Computed values

B3LYP predicts that Ba2ZrTiO6 [Amm2] has a calculated band gap of 4.58 eV. Experiment gives Ba2ZrTiO6 (alloy, Pm-3m) a band gap of 3.3 eV (diffuse reflectance). DFT-HSE06 gives Mg3CdO4 [P2/m] a calculated band gap of 3.33 eV. LDA+U predicts that Cs2NaFeF6 [Fm-3m] has a calculated band gap of 3.84 eV. DFT-PBEsol gives Sc2InN3 [P4/mmm] (+1.5% strain applied along the [001] axis) a calculated band gap of 0.20 eV.